Computed values

Pt (Fm-3m) / PET-OMAD-S (machine-learned potential) / atomic volume 15 Å³ per atom; vs observed: volume = 15.08 Å³/atom (diffraction)
TaWGe2Si2 (P4mm, #99) / DFT-LDA / theoretical band-gap energy 0.0 eV
wurtzite ZnS (P6_3mc, #186), external pressure of 5 GPa / PET-OMAD-S (machine-learned potential) / VRH shear modulus G 33.42 GPa / E_Hill 89.99 GPa / elastic tensor component C11 144.4 GPa / elastic tensor component C12 79.75 GPa / elastic tensor component C13 64.21 GPa / elastic tensor component C33 173.8 GPa; vs observed: ZnS (P63mc) at ambient pressure: shear modulus = 33.3 GPa (single crystal), Young's modulus = 87.3 GPa (single crystal), C11 = 122 GPa (single crystal, ultrasonic), C12 = 59 GPa (single crystal, ultrasonic), C13 = 50.9 GPa, C33 = 140.8 GPa
rock-salt ZrC, external pressure of 2 GPa / DFT (PBEsol) / cell parameter a 4.656 Å / mass per unit volume 6.792 g/cc / mean nearest-neighbour distance 2.328 Å / minimum distance from C to its nearest neighbors 2.328 Å / longest C bond length in the first coordination shell 2.328 Å / relative change in volume ΔV/V0 -0.825 %; vs observed: ZrC (fcc, Fm-3m) at ambient pressure: a = 4.693 Å, density = 6.7 g/cm³